Computed values

We ran r2SCAN meta-GGA on CdHg3TeSSe2 (space group Amm2) and found that its crystallographic density D_x is 7.149 g/cm3, its average nearest-neighbour interatomic distance is 2.634 Å, its cell parameter a is 4.391 Å, its b-axis lattice constant is 8.781 Å, its unit-cell parameter c is 12.43 Å and its avg. NN distance at the Hg site (4 neighbors) is 2.689 Å. We ran r2SCAN meta-GGA on MoWCo6 (space group Cmmm) and found that its electronic DOS in a window of about ±0.4 eV centered on the Fermi energy is 0.783 states/eV per atom, its near-E_F spin polarization is -27.83 % and its largest single-site spin moment (m_max) is 1.486 μB. We ran AM05 on C38-type manganese aluminum germanide (+2% uniaxial deformation along [001]) and found that its electronic DOS in a window of about ±0.2 eV centered on the Fermi energy is 0.417 states/eV per atom, its near-E_F spin polarization is 12.72 % and its largest single-site spin moment (m_max) is 2.216 μB. Experiment gives unstrained MnAlGe (P4/nmm) an ordered moment of 1.4 μB (powder, for Mn, neutron diffraction). When Cd3Ag (space group Cmmm) is calculated with DFT-LDA (remark: without LO-TO splitting), the maximum zone-center phonon frequency (no LO-TO splitting) is 180 cm^-1. When V2AuCu (space group P4mm) is calculated with DFT (PBEsol), the V/N is 13.7 Å3/atom. We ran r2SCAN meta-GGA on Ba2MgCdZn2Se6 (space group C2/m) ((010) in-plane biaxial strain of +1.6%) and found that its maximum first-shell bond length around zinc is 2.508 Å and its (010) out-of-plane strain is -0.872 %. We ran r2SCAN meta-GGA on Y2C (space group P63/mmc) and found that its enthalpy of formation is -0.45 eV per atom. We ran DFT (PBEsol) on Y4SbP2Se (space group P2/m) and found that its elastic Debye temperature θ_D is 361.1 K. When Bi4TeSe5 (space group Cm) is calculated with HSE06+D3(BJ), the calculated lowest direct bandgap is 0.447 eV. We ran PET-OMat-S (machine-learned potential) on PbCdZn6Se8 (space group P-42m) and found that its enthalpy of formation is -0.61 eV per atom. When MgCuNi2C (space group P4/mmm) is calculated with r2SCAN meta-GGA, the enthalpy of formation is -0.03 eV per atom. When Sc2PdAu (space group P4/mmm) is calculated with HSE06 hybrid DFT, the enthalpy of formation is -0.95 eV per atom. When InAl3P2Sb2 (space group P3m1) is calculated with DFT (PBEsol), the enthalpy of formation is -0.20 eV per atom. When PtCo4Pd (space group P2/m) is calculated with PET-OMat-S (machine-learned potential), the bulk modulus B is 195 GPa. When CaCd2Ga2N4 (space group Cm) is calculated with DFT (PBEsol) (remark: doubtful: the gap is so narrow that the bands may be inverted), the direction-averaged hole mass m_h (harmonic mean) is 0.183 m₀. When Cd5HgTe6 (space group P3m1) is calculated with SOGGA11-X, the calculated lowest direct bandgap is 2.651 eV. We ran DFT (PBEsol) on Sc2AsO2 (space group I4/mmm) and found that its electronic DOS in a window of about ±0.2 eV centered on the Fermi energy is 0.130 states/eV per atom, its VRH shear modulus G is 31.79 GPa, its VRH-averaged elastic modulus E is 85.84 GPa, its elastic stiffness constant C11 is 179.2 GPa, its elastic stiffness constant C12 is 100.2 GPa and its elastic stiffness constant C13 is 36.96 GPa. When InVO2 (space group R-3m) (+4.5% shear strain between [0001] and [1-100]) is calculated with PBEsol+DMFT, the largest long-lived d-shell local moment in the paramagnetic state is 1.901 μB and the instantaneous d-shell moment (maximum over sites) is 2.136 μB. We ran DFT (PBEsol) on HgZn4Te5 (space group I-4m2) (external pressure of 4 GPa) (remark: without LO-TO splitting) and found that its maximum zone-center phonon frequency (no LO-TO splitting) is 212 cm^-1. When Ta2CrTiMn2 (space group C2/m) (cell parameters taken from Ta2CrMn2Co) is calculated with r2SCAN+rVV10, the calculated VBM–CBM gap is 0.00 eV. We ran DFT-LDA on AuSnSb2 (space group Cmmm) and found that its min. optical phonon freq. at Γ (imag. as negative) is 64.76 cm^-1. When Ta4CuAgAl6 (space group C2/m) is calculated with DFT-LDA, the electronic DOS in a window of about ±0.4 eV centered on the Fermi energy is 0.432 states/eV per atom. We ran r2SCAN meta-GGA on CdZnIn4O8 (space group R3m) (remark: doubtful) and found that its direction-averaged hole mass m_h (harmonic mean) is 1.496 m₀. We ran DFT (PBEsol) on hexagonal tricobalt nitride ((11-20) in-plane biaxial strain of -1.5%) and found that its V/N is 9.1 Å3/atom. When blue gold (AuIn2) ((110) plane strained biaxially by +1%, remaining dimensions unchanged) is calculated with r2SCAN meta-GGA, the average nearest-neighbour interatomic distance is 2.862 Å, the smallest first-neighbour distance of indium is 2.862 Å and the maximum first-shell bond length around indium is 2.870 Å. When Fe2CoPtNi2 (space group P4mm) ((110) in-plane biaxial strain of -1.6%) is calculated with r2SCAN+rVV10, the electronic DOS in a window of about ±0.2 eV centered on the Fermi energy is 0.826 states/eV per atom, the near-E_F spin polarization is -65.07 %, the largest single-site spin moment (m_max) is 3.045 μB, the E_strain is 3.420 meV atom⁻¹ and the average in-plane stress (tensile positive) is -2.664 GPa. When Sr2CuSn3 (space group Cm) is calculated with BEEF-vdW, the V/N is 28.9 Å3/atom. We ran HSE06 hybrid DFT on CdSc3N (space group Pm-3m) and found that its min. optical phonon freq. at Γ (imag. as negative) is 144.0 cm^-1. When In5GaP5As (space group P3m1) is calculated with r2SCAN meta-GGA (remark: without LO-TO splitting), the maximum zone-center phonon frequency (no LO-TO splitting) is 361 cm^-1. We ran r2SCAN+rVV10 on Sn3SSe2 (space group C2/c) and found that its enthalpy of formation is -0.45 eV per atom. We ran AM05 on Y3NiAg2 (space group C2/m) and found that its calculated VBM–CBM gap is 0.00 eV. We ran DFT-LDA on In4Ga2N3As3 (space group P3m1) and found that its V/N is 19.3 Å3/atom.